{"formula": "elemental selenium", "sg": "P3121, trigonal", "case": "-1.6% isotropic strain within the (0001) plane", "xc": "HSE06@PBE", "computed band-gap energy [eV]": 0.86, "experiment": "unstrained Se (grey (trigonal), P3121): band gap 1.8 eV"}
{"formula": "hessite (disilver telluride)", "case": "-0.8% isotropic strain within the (010) plane", "xc": "DFT (r2SCAN)", "strain energy [meV atom⁻¹]": 0.941, "average of the two in-plane principal stresses (tension taken as positive) [GPa]": -0.816}
{"formula": "Heusler Ni2MnSn", "xc": "DFT-LDA", "magnetic moment [μB per atom]": 0.96, "experiment": "saturation moment per atom 1.002 μB (low-temperature magnetization)"}
{"formula": "Mo4Re", "sg": "C2/m, monoclinic", "case": "-0.5% isotropic strain within the (001) plane", "xc": "PET-OMat-S (machine-learned potential)", "volume [Å3/atom]": 15.6}
{"formula": "WMoN3F3", "sg": "Cm, monoclinic", "xc": "PW91", "computed band-gap energy [eV]": 0.00}
{"formula": "GeBiInSe4", "sg": "I-4m2", "xc": "PET-OMat-S (machine-learned potential)", "wavenumber of the lowest-lying optical phonon at the Brillouin zone centre (negative if imaginary) [1/cm]": -111.7}
{"formula": "stannite copper iron tin sulphide", "xc": "DFT (r2SCAN)", "DOS near EF (about ±0.2 eV) [states/eV per atom]": 0.075, "spin polarization P close to the Fermi level [%]": -59.29, "largest on-site spin moment [μ_B]": 3.243}
{"formula": "In2GaAl3N6", "sg": "Cm", "xc": "PET-MAD-S 1.6 (machine-learned potential)", "volume [Å3/atom]": 12.1}
{"formula": "TiOTe", "sg": "P3m1, trigonal", "xc": "PBE+rVV10L", "DOS near EF (about ±0.2 eV) [states/eV per atom]": 0.654, "⟨vF⟩ [10⁵ m/s]": 1.885}
{"formula": "CdMg4Se5", "sg": "I-4m2, tetragonal", "xc": "DFT (PBE)", "formation enthalpy [eV atom⁻¹]": -1.12}
{"formula": "AlGa3P4", "sg": "P-43m, cubic", "xc": "DFT (PBE)", "volume [Å3/atom]": 20.9}
{"formula": "InGaAl2N4", "sg": "P3m1, trigonal", "xc": "DFT (PBE)", "mh* (harmonic average over directions) [m_0]": 0.650}
{"formula": "O1-nickel(IV) oxide", "case": "+0.75% isotropic strain within the (0001) plane", "xc": "PET-OMAD-S+D3(BJ) (machine-learned potential)", "strain energy [meV atom⁻¹]": 1.266, "average of the two in-plane principal stresses (tension taken as positive) [GPa]": 2.804}
{"formula": "W3MoO12", "sg": "P4, tetragonal", "case": "-3% isotropic strain within the (100) plane", "xc": "PET-OMat-S (machine-learned potential)", "wavenumber of the lowest-lying optical phonon at the Brillouin zone centre (negative if imaginary) [1/cm]": -160.7}
{"formula": "Na2SiO3", "sg": "Cmc21", "case": "-1.2% biaxial strain in the (010) plane", "xc": "PBEsol+D3", "CBM effective mass [m_0]": 0.47}
{"formula": "CuIn5S4Se4", "sg": "Cmm2, orthorhombic", "xc": "RPBE", "remark": "doubtful: the gap is so narrow that the bands may be inverted", "mh* (harmonic average over directions) [m_0]": 1.327}
{"formula": "InAl2N3", "sg": "P3m1", "xc": "GW (G₀W₀@PBE)", "computed lowest direct bandgap [eV]": 2.294}
{"formula": "Ga2Sb2Se3Te3", "sg": "C2/m, monoclinic", "xc": "MACE-MPA-0 (machine-learned potential)", "arithmetic mean of the Voigt and Reuss shear moduli [GPa]": 9.10, "VRH Young's modulus [GPa]": 23.01, "Poisson's ratio νH in the Hill approximation": 0.264, "polycrystalline longitudinal sound velocity [km s⁻¹]": 2.274, "S-wave velocity of the polycrystalline material [km s⁻¹]": 1.288, "Debye temperature from elastic constants [K]": 136.7}
{"formula": "InAlAsSb", "sg": "R3m", "case": "-1.5% uniaxial strain along [0001], other dimensions held", "xc": "PET-OMAD-S (machine-learned potential)", "remark": "without LO-TO splitting", "top zone-centre optical mode [1/cm]": 349}
{"formula": "indium gallium zinc oxide", "sg": "R3m, rhombohedral", "case": "-1.2% isotropic strain within the (0001) plane", "xc": "DFT (PBE)", "computed band-gap energy [eV]": 1.16, "experiment": "unstrained InGaZnO4 (phase not stated): band gap 3.4 eV"}
{"formula": "rock-salt TiN", "sg": "Fm-3m", "case": "+3% biaxial strain in the (110) plane", "xc": "PET-OMAD-S (machine-learned potential)", "wavenumber of the lowest-lying optical phonon at the Brillouin zone centre (negative if imaginary) [1/cm]": 444.9}
{"formula": "Hf3ZrO8", "sg": "P1", "case": "-1.5% biaxial strain in the (001) plane", "xc": "DFT (r2SCAN)", "remark": "doubtful", "CBM effective mass [m_0]": 1.65}
{"formula": "EuPd2Si", "sg": "Pnma", "xc": "PBE+U", "volume [Å3/atom]": 19.1}
{"formula": "FeSi-type ruthenium monosilicide", "xc": "DFT (r2SCAN)", "volume [Å3/atom]": 13.0}
{"formula": "epsilon-iron monosilicide", "xc": "SevenNet-0 (machine-learned potential)", "remark": "without LO-TO splitting", "top zone-centre optical mode [1/cm]": 397, "experiment": "highest zone-centre phonon 454 cm⁻¹ (cubic B20, single crystal, 4 K, far-infrared reflectivity)"}
{"formula": "digold sulfide", "sg": "Pn-3m, cubic", "xc": "PET-MAD-S 1.6 (machine-learned potential)", "remark": "without LO-TO splitting", "top zone-centre optical mode [1/cm]": 368}
{"formula": "In2SeS", "sg": "P-6m2, hexagonal", "xc": "DFT-LDA", "remark": "doubtful: the gap is so narrow that the bands may be inverted", "CBM effective mass [m_0]": 0.07}
{"formula": "In2GaPSb2", "sg": "P3m1", "xc": "PET-OMat-S (machine-learned potential)", "wavenumber of the lowest-lying optical phonon at the Brillouin zone centre (negative if imaginary) [1/cm]": 30.96}
{"formula": "AuAg2", "sg": "Fm-3m", "xc": "DFT (PBEsol)", "remark": "doubtful", "DOS near EF (about ±0.2 eV) [states/eV per atom]": 0.239}
{"formula": "HfTiVN3", "sg": "I4mm, tetragonal", "xc": "DFT (PBEsol)", "formation enthalpy [eV atom⁻¹]": -1.61}
{"formula": "gallium monophosphide", "sg": "P4/mmm, tetragonal", "xc": "DFT (PBE)", "volume [Å3/atom]": 16.6, "experiment": "GaP (F-43m): volume 20.24 Å³/atom (diffraction)"}
{"formula": "TaNbMoSi6", "sg": "P2221, orthorhombic", "case": "P2221 ordering, 0% unlike pairs", "xc": "LAK", "remark": "doubtful: it includes the strain energy of another functional's geometry", "formation enthalpy [eV atom⁻¹]": -0.38}